Benchmark for Bi2Ru2O7 (Fd-3m)

### Lattice constant a
| source | value | notes |
|---|---|---|
| expt. | 10.293 Å | pyrochlore, powder, diffraction |
| expt. | 10.29 Å | pyrochlore, powder, Bi- and O-deficient, refined occupancies Bi 0.934, O2 0.87, XRD Rietveld refinement |
| expt. | 10.297 Å | pyrochlore, ceramic, X-ray diffraction |
| LDA | 10.18 Å | calculated |
| r2SCAN | 10.29 Å | calculated |